Simulation summary

With PBEsol, we obtain for Zn<sub>3</sub>P<sub>2</sub> (trizinc diphosphide) (Ia-3, no. 206) (pressure: 20 GPa) a mean atomic volume of 15.1 Å3/atom. In experiments on Zn3P2 (P42/nmc) at ambient pressure, the volume is 18.59 Å³/atom (diffraction).